Computed values

Formula	Space group	System	Functional	Remark	Computed bandgap [eV]	observed
Pb2BaS3	Immm, #71	-	BLYP	-	1.79	-
Bi2MnTiBaO	Pmmm, #47	-	DFT-HSE06	doubtful	0.00	-
BiAl2SbO8	Cmmm, #65	-	DFT (LDA)	-	0.81	-
HgCu2O4	I4_1/amd, #141	-	B3LYP+SOC	-	2.36	-
NiRuSrSi2	I-4m2, #119	-	DFT-HSE06	-	0.00	-
LaNiB2	Amm2	-	DFT-PBEsol	-	0.00	-
CdAu4Ni	P4/mmm, #123	-	DFT (LDA)	-	0.00	-
Al2InP3	I-4m2, #119	-	DD-r2SCANH	-	2.42	-
Zn2Mg3S3Se2	R3m, #160	-1.5% uniaxial deformation along [1-100]	DFT-HSE06	-	3.11	-
HfNbB2	Amm2, #38	cell parameters taken from NbWB2	DFT-PBEsol	-	0.00	-
AlZn2AgS4	I-42m, #121	-	GW (G0W0@r2SCAN)	-	3.27	-
PbNaCsF6	P312, #149	-	CAM-B3LYP	-	8.89	-
VCdAg2Te4	I-42m, #121	-	revTPSS	-	0.00	-
TlLi2AsSe4	I-42m, #121	-	LC-ωPBE	-	6.08	-
ordered ZrW0.5Mo0.5	P4mm, #99	-	DFT (LDA)	-	0.00	-
zinc-blende aluminium antimonide	-	-1% uniaxial deformation along [111]	revPBE0	-	2.38	unstrained AlSb (F-43m): band gap 1.68 eV (27 K)
ordered GaSe0.25S0.75	Cm, #8	-	M06-SX	-	2.48	-
TiNbGaAl	Pmmm	+1% biaxial strain in the (100) plane	DFT-HSE06	-	0.00	-
InCu2Eu2	Immm, #71	-	DFT-HSE06	-	0.00	-
L10 PtV	-	+3% (100) biaxial strain	HSE12s	-	0.00	-
In5Au	P4/mmm, #123	-	DFT-PBEsol	-	0.00	-
SnZrBa2O6	Fm-3m, #225	at 2 GPa	DD-RSH-CAM	-	7.25	BaZr0.5Sn0.5O3 (alloy, Pm-3m) at ambient pressure: band gap 4.2 eV (UV-vis diffuse reflectance at room temperature)
2H-molybdenum(IV) telluride	P6_3/mmc, #194	+2.25% uniaxial deformation along [1-100]	optB86b-vdW	-	0.65	unstrained MoTe2 (2H, P63/mmc): band gap 1.0 eV (indirect, bulk)
brannerite-type CuV2O6	C2/m	-	DFT-r2SCAN	-	1.02	-